Simulation summary

Sn3AsTe2 (I4/mmm, #139) by MACE-MPA-0 (machine-learned potential) => elastic constant C44 12.94 GPa, Poisson's ratio (Hill average) 0.285
LiSrSb (P4/nmm) by PET-MAD-S 1.6 (machine-learned potential) => elastic constant C44 33.36 GPa, Poisson's ratio (Hill average) 0.192, longitudinal speed of sound in a polycrystal 4.079 km/s, transverse speed of sound in a polycrystal 2.518 km/s, elastic Debye temperature 273.2 K
Zr2NbCN2 (P-3m1, #164) by PET-OMat-S (machine-learned potential) => elastic constant C44 176.2 GPa, Poisson's ratio (Hill average) 0.248, longitudinal speed of sound in a polycrystal 7.845 km/s, transverse speed of sound in a polycrystal 4.538 km/s, elastic Debye temperature 654.5 K
CrMn2Pt (P4/mmm) by PET-OMat-S (machine-learned potential) => elastic constant C44 135.2 GPa, Poisson's ratio (Hill average) 0.158
FeAlGe (P4/nmm) by PET-OMat-S (machine-learned potential) => elastic constant C44 61.11 GPa, Poisson's ratio (Hill average) 0.262, longitudinal speed of sound in a polycrystal 6.125 km/s, transverse speed of sound in a polycrystal 3.477 km/s, elastic Debye temperature 473.1 K
Ca2H3Cl (P-3m1, #164) by DFT (PBEsol) => elastic constant C44 32.81 GPa, Poisson's ratio (Hill average) 0.230, longitudinal speed of sound in a polycrystal 6.125 km/s, transverse speed of sound in a polycrystal 3.627 km/s, elastic Debye temperature 502.3 K
PdNiCuIn2 (P3m1) by MACE-MPA-0 (machine-learned potential) => elastic constant C44 21.26 GPa, Poisson's ratio (Hill average) 0.378
BaNiSnGe2 (I4mm, #107) by SevenNet-0 (machine-learned potential) => elastic constant C44 16.97 GPa, Poisson's ratio (Hill average) 0.369, longitudinal speed of sound in a polycrystal 3.508 km/s, transverse speed of sound in a polycrystal 1.597 km/s, elastic Debye temperature 189.8 K
Ca2AuO2Cl (R-3m, #166) by DFT (r2SCAN) => elastic constant C44 15.86 GPa, Poisson's ratio (Hill average) 0.346, longitudinal speed of sound in a polycrystal 4.377 km/s, transverse speed of sound in a polycrystal 2.126 km/s, elastic Debye temperature 267.1 K
Co2AgCu (I4/mmm, #139) by MACE-MPA-0 (machine-learned potential) => elastic constant C44 65.39 GPa, Poisson's ratio (Hill average) 0.352
AgZnGa (P3m1) by PET-MAD-S 1.6 (machine-learned potential) => elastic constant C44 20.04 GPa, Poisson's ratio (Hill average) 0.415, longitudinal speed of sound in a polycrystal 3.426 km/s, transverse speed of sound in a polycrystal 1.309 km/s, elastic Debye temperature 174.8 K
CdZn2Se2Te (P3m1, #156) by PET-OMAD-S+D3(BJ) (machine-learned potential) => elastic constant C44 16.80 GPa, Poisson's ratio (Hill average) 0.345, longitudinal speed of sound in a polycrystal 3.822 km/s, transverse speed of sound in a polycrystal 1.860 km/s, elastic Debye temperature 212.2 K
CaAl2Te4 (I422, #97) by PET-MAD-S 1.6 (machine-learned potential) => elastic constant C44 19.43 GPa, Poisson's ratio (Hill average) 0.305
chalcopyrite copper gallium diselenide by hybrid DFT (HSE06) => elastic constant C44 42.68 GPa, Poisson's ratio (Hill average) 0.295, longitudinal speed of sound in a polycrystal 4.423 km/s, transverse speed of sound in a polycrystal 2.386 km/s, elastic Debye temperature 282.4 K [lab value: Debye temperature 262 K (calorimetric, specific heat)]
YHf2N3 (P-3m1) by PET-OMAD-S (machine-learned potential) => elastic constant C44 186.0 GPa, Poisson's ratio (Hill average) 0.224, longitudinal speed of sound in a polycrystal 6.318 km/s, transverse speed of sound in a polycrystal 3.767 km/s, elastic Debye temperature 540.1 K
Co4Pt (I4/m, #87) by PET-OMat-S (machine-learned potential) => elastic constant C44 126.7 GPa, Poisson's ratio (Hill average) 0.259, longitudinal speed of sound in a polycrystal 4.682 km/s, transverse speed of sound in a polycrystal 2.668 km/s, elastic Debye temperature 386.4 K